Calculated properties

## Fe4Co3Pd (No. 229), point defect V(Fe)×, periodic cell with 32 atoms
DFT-PBEsol results
density of states within about 0.4 eV of the Fermi energy: 0.779 states/eV per atom
spin polarization ratio near the Fermi energy: -58.88 %
net magnetic moment of the simulation cell (spin only): 63.95 μ_B
highest spin moment of any atom: 2.811 μ_B

## Ti4InAlC2 (No. 187), point defect Zn(Al), 1 in every 4 substituted
DFT-PBE results
density of states within about 0.4 eV of the Fermi energy: 0.407 states/eV per atom

## CsCl-type MnHg (Pm-3m)
PW91 results
density of states within about 0.4 eV of the Fermi energy: 0.568 states/eV per atom
highest spin moment of any atom: 4.021 μ_B
lab value: ordered moment 3.7 μB (powder, for Mn, neutron diffraction)

## Pd2Al3 (No. 12), point defect Au(Pd), doped at 1 in 12, biaxially strained by -1.5% in the (11-20) plane
DFT-PBE results
density of states within about 0.4 eV of the Fermi energy: 0.238 states/eV per atom

## MoAlSi (P3212)
DFT-r2SCAN results
density of states within about 0.4 eV of the Fermi energy: 0.422 states/eV per atom

## Fe3Co4Ni5 (Pm)
DFT-PBEsol results
density of states within about 0.4 eV of the Fermi energy: 0.892 states/eV per atom
spin polarization ratio near the Fermi energy: -43.23 %
highest spin moment of any atom: 2.667 μ_B

## FePt2Ni5 (No. 123), point defect Pd(Ni) (next to 8 Ni and 4 Pt), dopant: Pd, 10%
DFT-PBEsol results
density of states within about 0.4 eV of the Fermi energy: 1.224 states/eV per atom
spin polarization ratio near the Fermi energy: -38.73 %
net magnetic moment of the simulation cell (spin only): 13.14 μ_B
highest spin moment of any atom: 2.913 μ_B

## VAlBi (No. 151)
AM05 results
density of states within about 0.4 eV of the Fermi energy: 0.678 states/eV per atom
spin polarization ratio near the Fermi energy: 11.51 %
highest spin moment of any atom: 0.553 μ_B

## ruthenium dioxide (No. 136)
DFT-PBE results
density of states within about 0.4 eV of the Fermi energy: 0.644 states/eV per atom

## FeMoPSb (No. 6)
DFT-r2SCAN results
density of states within about 0.4 eV of the Fermi energy: 0.642 states/eV per atom
spin polarization ratio near the Fermi energy: -10.63 %
highest spin moment of any atom: 1.931 μ_B

## cubic zirconium nitride
rev-vdW-DF2 results
density of states within about 0.4 eV of the Fermi energy: 0.326 states/eV per atom

## TaNbN2 (No. 187), point defect Nb(Ta)×, periodic cell with 48 atoms
DFT-r2SCAN results
density of states within about 0.4 eV of the Fermi energy: 0.164 states/eV per atom

## aluminum (No. 225)
PBE+D3(BJ) results
density of states within about 0.4 eV of the Fermi energy: 0.400 states/eV per atom
direction-averaged ωp: 12.43 eV
bulk resistivity × MFP, directional mean: 5.009 10⁻¹⁶ Ω m²
lab value: plasma energy 14.98 eV, product of resistivity and mean free path 7.6 10⁻¹⁶ Ω m² (single crystal, by Fuchs' model, residual resistivity against thickness)

## CsSeO4 (No. 141)
DFT-PBE results
remark: doubtful
density of states within about 0.4 eV of the Fermi energy: 0.804 states/eV per atom

## TiNbSi4 (Amm2), neutral Nb vacancy, 30-atom cell
vdW-DF-cx results
density of states within about 0.4 eV of the Fermi energy: 0.317 states/eV per atom

## NiCoO2 (No. 166), point defect Bi(Co), 1 in every 7 substituted
DFT-PBEsol results
density of states within about 0.4 eV of the Fermi energy: 0.635 states/eV per atom
spin polarization ratio near the Fermi energy: -14.78 %
net magnetic moment of the simulation cell (spin only): 2.505 μ_B
highest spin moment of any atom: 0.495 μ_B

## TiTaMo4 (No. 38)
DFT-PBE results
density of states within about 0.4 eV of the Fermi energy: 0.718 states/eV per atom

## Zr2Ti3N5 (No. 12), point defect Zr(Ti)× (site 1 of 2), periodic cell with 30 atoms
DFT-PBEsol results
density of states within about 0.4 eV of the Fermi energy: 0.389 states/eV per atom

## TaWS3Se (No. 156)
PBE+D3(BJ) results
density of states within about 0.4 eV of the Fermi energy: 0.357 states/eV per atom

## rock-salt NbC (Fm-3m)
revTPSS results
density of states within about 0.4 eV of the Fermi energy: 0.365 states/eV per atom

## hcp Cu (P63/mmc)
LAK results
density of states within about 0.4 eV of the Fermi energy: 0.290 states/eV per atom

## CdSnSb2 (No. 160), point defect S(Sb) (next to 1 Cd and 3 Sn), 1 in every 14 substituted
DFT-PBEsol results
density of states within about 0.4 eV of the Fermi energy: 0.299 states/eV per atom

## alpha-tungsten carbide, point defect Cl(C), 1 in every 18 substituted
DFT-r2SCAN results
density of states within about 0.4 eV of the Fermi energy: 0.129 states/eV per atom

## Pt3TeSe5 (P3m1), neutral Se vacancy (site 4 of 5), 36-atom cell
rev-vdW-DF2 results
density of states within about 0.4 eV of the Fermi energy: 0.304 states/eV per atom

## SnMoS2Se2 (No. 156), point defect Sc(Sn), 1 in every 4 substituted
PBE+D3(BJ) results
density of states within about 0.4 eV of the Fermi energy: 0.205 states/eV per atom

## TiMoSeTe3 (No. 156), point defect Br(Te) (site 1 of 3), 1 in every 12 substituted
rev-vdW-DF2 results
density of states within about 0.4 eV of the Fermi energy: 0.455 states/eV per atom

## Fe9CoPt2 (No. 10), point defect Mn(Fe) (site 4 of 6), dopant: Mn, 11.1%
DFT-PBEsol results
density of states within about 0.4 eV of the Fermi energy: 0.838 states/eV per atom
spin polarization ratio near the Fermi energy: -22.53 %
net magnetic moment of the simulation cell (spin only): 27.01 μ_B
highest spin moment of any atom: 2.980 μ_B

## LiLaSnP2 (No. 47)
DFT-PBE results
density of states within about 0.4 eV of the Fermi energy: 0.309 states/eV per atom

## Hf2CN (P4/mmm), B substituting for C, 25% B
DFT-PBE results
density of states within about 0.4 eV of the Fermi energy: 0.226 states/eV per atom

## TiMoS2Se2 (No. 187), point defect Br(S), 1 in every 8 substituted
DFT-r2SCAN results
density of states within about 0.4 eV of the Fermi energy: 0.384 states/eV per atom

## In6N5P (No. 156), point defect V(N)× (site 3 of 5), periodic cell with 36 atoms
DFT (LDA) results
density of states within about 0.4 eV of the Fermi energy: 0.129 states/eV per atom

## SrAuSi3 (No. 107), point defect Ag(Au), 1 in every 5 substituted
DFT-PBE results
density of states within about 0.4 eV of the Fermi energy: 0.291 states/eV per atom